Computed values

AgScY [I4mm] by HSEsol -> computed band gap 0.0 eV
Ga2AlN3 [P3m1], +1% uniaxial strain along [0001] by DD-r²SCANH -> computed band gap 4.0 eV; vs observed: Ga2AlN3 (alloy, P63mc): band gap 4.09 eV (film, photoluminescence peak)
BaRbSb [P63/mmc] by PBEsol -> volume 40 Å³/atom
GaB3AsBi3 [Cm] by LDA -> computed band gap 0.0 eV
As2Te2Se [P21/m] by PET-OMat-S (machine-learned potential) -> volume 31 Å³/atom
RhW2 [Fd-3m] by PBEsol -> Poisson's ratio (Hill average) 0.358, longitudinal speed of sound in a polycrystal 4.776 km/s, transverse speed of sound in a polycrystal 2.243 km/s, elastic Debye temperature 299.3 K
LuO2 [C2/m] by LDA -> volume 12 Å³/atom
CuPtCo [Imm2] by EAM (force field) (remark: without LO-TO splitting) -> highest zone-center phonon frequency 252 cm-1
SnInSb [P63mc] by r²SCAN+D3(BJ) (remark: doubtful) -> density of states within about 0.2 eV of the Fermi level 0.382 states/eV per atom
half-Heusler SnIrNb, +0.8% (001) biaxial strain by r2SCAN -> volume 20 Å³/atom
Mg2SiO4 [P-3m1] by GW (G0W0 from r²SCAN) -> computed band gap 7.9 eV; vs observed: Mg2SiO4 (forsterite, Pnma): band gap 7.8 eV
OsFeC8O8 [C2/m] by r²SCAN+rVV10 -> mean distance from Os to its 4 nearest neighbours 1.943 Å, mean distance from Fe to its 4 nearest neighbours 1.790 Å
Al2Pt3La [P6/mmm] by HSE12s -> computed band gap 0.0 eV
Al3Ga2P5 [Cm], with the lattice vectors of Ga2Al3As5 by PBEsol -> computed smallest direct gap 1.627 eV
MgRb2CsBr5 [Immm], +0.75% (100) biaxial strain by r2SCAN -> lowest optical phonon at the zone centre (negative if imaginary) 38.70 cm⁻¹, mean electronic relative permittivity 2.639, long-wavelength refractive index (mean over directions) 1.625
CV2 [P-3m1], +2% uniaxial strain along [0001] by HSE12 -> volume 11 Å³/atom; vs observed: unstrained CV2 (Pbcn): volume 10.99 Å³/atom (diffraction)
AlY3N [Pm-3m] by PBEsol (remark: without LO-TO splitting) -> highest zone-center phonon frequency 434 cm-1
ZrTaAg [P4/nmm] by PBEsol -> elastic constant C33 183.4 GPa, elastic constant C44 72.03 GPa, Drude plasma energy (mean over directions) 4.810 eV, Drude plasma energy (in the basal plane) 5.144 eV, Drude plasma energy (along c) 4.060 eV, resistivity times mean free path, ρλ (mean over directions) 9.707 10⁻¹⁶ Ω m²
Al2AgLiSe3Te [P1] by r2SCAN -> mean electron effective mass 0.22 m_e
Ti2Sc2SiGe [Imma] by vdW-DF3-opt2 -> volume 18 Å³/atom
Sn2Te2SeS [Pm] by r²SCAN+SOC -> density of states within about 0.2 eV of the Fermi level 0.180 states/eV per atom
Li5TlO4 [P2/m] by DD-r²SCANH -> computed smallest direct gap 4.569 eV
SrRa2Br6 [P-62m] by AM05 -> hole mass (harmonic mean over directions) 0.872 m_e
Rh2MgSi [Fm-3m] by r²SCAN+SOC -> density of states within about 0.2 eV of the Fermi level 0.303 states/eV per atom, mean Fermi velocity 4.811 10⁵ m/s
La2OSe2 [Ibam] by LDA -> formation energy -2.6 eV/atom
Rb2CaMgAs2 [P-4m2] by r2SCAN -> mean electron effective mass 0.19 m_e
zinc-blende BeO by DD-r²SCANH -> computed band gap 10.6 eV; vs observed: BeO (wurtzite, P63mc): band gap 10.5 eV (approximate value)
BaSrAu2Ga2Sn4 [Amm2] by PBEsol (remark: doubtful) -> density of states within about 0.2 eV of the Fermi level 0.367 states/eV per atom
AlCo3Sc2 [R-3m] by HSE06 (remark: doubtful: it relaxed to a cell whose proportions differ from the given one's by over 8%) -> density of states within about 0.2 eV of the Fermi level 0.415 states/eV per atom
InZnPS [R3m] by PET-OMAD-S (machine-learned potential) -> shear modulus (Hill average) 30.93 GPa, Young's modulus (Hill average) 80.33 GPa, elastic constant C11 114.7 GPa, elastic constant C12 45.01 GPa, elastic constant C13 37.53 GPa, elastic constant C33 129.1 GPa
Zn6S5Se [P31m] by PET-OMat-S (machine-learned potential) -> formation energy -0.8 eV/atom
Mg2OS [Cm] by LDA (remark: doubtful: it includes the strain energy of another functional's geometry) -> formation energy -2.2 eV/atom